Calculated properties

DFT-r2SCAN gives Pt3RhO5 in Pm a volume of 12 Å³ per atom. r2SCAN+rVV10 gives triclinic La2TiWS6 in P1 a volume of 21 Å³ per atom. DFT-r2SCAN gives rhombohedral Zr2CrGe2C in R-3m a volume of 16 Å³ per atom. r2SCAN+rVV10 gives Al2HfTe5 in Cmcm a volume of 34 Å³ per atom. DFT-r2SCAN predicts that tetragonal ScTa2CoOs4B2 in P4/mbm has a volume of 13 Å³ per atom. DFT-r2SCAN gives triclinic CaAlO2 in P1 a volume of 13 Å³ per atom. DFT-r2SCAN predicts that tetragonal U3Si in P42/mmc has a volume of 21 Å³ per atom. Experiment gives U3Si (Pm-3m) a volume of 20.52 Å³/atom (diffraction). DFT-HSE06 predicts that tetragonal K13Fe17O32 in I-4 has a volume of 16 Å³ per atom. DFT-r2SCAN predicts that orthorhombic HfCrSn2 in Pmma (spin-restricted) has a volume of 22 Å³ per atom. r2SCAN+rVV10 gives WSe5 in P-1 a volume of 27 Å³ per atom. DFT-r2SCAN gives triclinic SrMoSiO6 in P-1 a volume of 15 Å³ per atom. DFT-r2SCAN gives hexagonal YCo in P63/mmc a volume of 21 Å³ per atom. r2SCAN+U predicts that Cu3MnO4 in Cc has a volume of 10 Å³ per atom. r2SCAN+rVV10 predicts that monoclinic WSi2O7 in P21 has a volume of 13 Å³ per atom. DFT-r2SCAN predicts that orthorhombic Mo3B in Pnma has a volume of 13 Å³ per atom. DFT-r2SCAN gives tetragonal Mo9Si in P4/n a volume of 15 Å³ per atom. r2SCAN+U gives KSrTiOsO6 in F-43m a volume of 12 Å³ per atom. DFT-r2SCAN predicts that monoclinic Au2GaSi2 in P21/m has a volume of 19 Å³ per atom. r2SCAN+rVV10 gives trigonal Cu3Ge2Sb5 in P3 a volume of 24 Å³ per atom. DFT-r2SCAN gives SrCuZnF7 in P21/m a volume of 13 Å³ per atom. DFT-r2SCAN gives Ga7C in C2/m a volume of 18 Å³ per atom. DFT-PBEsol gives Ni2Pd4Te in P4/mmm a volume of 15 Å³ per atom. DFT-r2SCAN predicts that PaNiAg4 in P21/m has a volume of 17 Å³ per atom. r2SCAN+U gives monoclinic RuSiO5 in P2 a volume of 12 Å³ per atom.